Formula & Space group & System & Functional & Result & expt. \\
\hline
Ge2NF & I-42d & - & r²SCAN & volume per atom 13 Å^3/atom & - \\
Zn2SiO4-V & Imma & - & r²SCAN & magnetic moment 0.0 μ_B/atom & - \\
SrPd$_5$Sn$_3$ & Cmcm & - & r2SCAN+rVV10 & elongation of the Wulff shape 1.07; ECS flatness 1.06; fraction of the Wulff shape covered by the predominant {hkl} family 18 %; surface energy weighted by Wulff facet area fractions 1.20 J/m^2; energy of formation of a 5 nm nanocrystal -0.416 eV per atom; degree of sphericity of the equilibrium crystal habit 0.96 & - \\
Ni$_6$IrIn & Fm$\bar{3}$m & - & r²SCAN & max. atomic moment 0.55 μ_B; net magnetization 0.41 T; abs(P(E$_F$)) 30 %; energy advantage of parallel spin alignment over the best alternative arrangement 19 meV per magnetic atom & - \\
Ni$_4$B$_3$(101) surface & Pnma & without spin polarization & r²SCAN & specific surface energy 2.3 J/m^2 & - \\
PdPtF$_8$(10$\bar{1}$) surface & C2 & - & r2SCAN+rVV10 & specific surface energy 0.7 J/m^2 & - \\
Y3Zr2Sn2Ge & Cmcm & - & r²SCAN & E$_{form}$ -0.8 eV per atom & - \\
Si$_9$P$_4$S$_{12}$ & I$\bar{4}$3m & - & r²SCAN & magnetic moment 0.0 μ_B/atom & - \\
Rb$_4$NaCuO$_3$ & C2/m & - & r2SCAN+rVV10 & E$_{form}$ -1.1 eV per atom & - \\
HgZnSnGeP$_4$ & I$\bar{4}$ & - & r2SCAN+rVV10 & volume per atom 22 Å^3/atom & - \\
gadolinium aluminum garnet (Gd$_3$Al$_5$O$_{12}$) & - & (110) face & r²SCAN & specific surface energy 2.1 J/m^2 & - \\
Ba4Mg2Cd2SbAs3F4 & Cmm2 & - & r²SCAN & volume per atom 24 Å^3/atom & - \\
ordered Hg$_{0.0625}$Zn$_{0.9375}$ & P$\bar{6}$m2 & - & r2SCAN+rVV10 & crystallographic density D$_x$ 8.26 g/cm³; ΔE vs. competing phases 33 meV per atom; cohesive energy 1.59 eV per atom; density of states at the Fermi level 0.20 per eV per atom & - \\
Pb7CuTi15NbO40 & Cm & - & r2SCANh & E$_{form}$ -2.8 eV per atom & - \\
C$_{16}$H$_{17}$O$_2$N(011) surface & P2$_1$ & - & r2SCAN+D4 & specific surface energy 0.1 J/m^2 & - \\
Ni3GaAlSi4 & Imm2 & (100) surface, no spin & r²SCAN & work function 4.8 eV & - \\
ordered Ga$_{0.2}$Al$_{0.8}$P & Cmc2$_1$ & - & HSE06 with spin-orbit coupling & difference between the direct and fundamental band gaps (HSE06+SOC) 0.36 eV; decrease in the HSE06 bandgap on including SOC 0.02 eV & - \\
rock salt tin telluride & - & - & r2SCAN+rVV10 & crystallographic density D$_x$ 6.46 g/cm³; ΔE vs. competing phases -39 meV per atom; cohesive energy 3.27 eV per atom; density of states at the Fermi level 0.00 per eV per atom & density 6.478 g/cm³, cohesive energy 568 kJ/mol (heats of formation) \\
LiBaCdInSe$_4$ & I$\bar{4}$ & - & DD-RSH-CAM with spin-orbit coupling & theoretical smallest vertical gap relative to the band gap E$_g$, both from DD-RSH-CAM 0.16 eV & - \\
YZnAsO & R$\bar{3}$m & - & HSE06 & theoretical E$_g$ 1.4 eV & YZnAsO (P4/nmm): band gap 1.9 eV (optical) \\
Y$_2$Ge$_3$Cl & Cmcm & - & r2SCAN+rVV10 & theoretical E$_g$ 0.0 eV & - \\
Ta$_{17}$Zn$_5$ & P2/m & - & r²SCAN & shear modulus μ 55 GPa; Young modulus 150 GPa & - \\
Mn2Co3Ge & Cmmm & - & r²SCAN & bulk modulus B$_0$ 178 GPa & - \\
InAl2Sb3 & P3m1 & - & r²SCAN & r2SCAN electronic dielectric constant 11.30 & - \\